Experiment gives AsCu2 (P4/nmm) a volume of 14.21 Å³/atom (diffraction). According to PET-OMat-S (machine-learned potential), AsCu2 [P4/nmm] has a mean atomic volume of 14 Å3/atom.